Computed values

r2SCAN+U predicts that tetragonal FeSr2O3Cl (P4/nmm) has a max. atomic-sphere spin moment ms of 3.77 μ_B. As measured, it has an ordered moment of 3.93 μB (for Fe, at 4 K, by neutron diffraction, on a powder).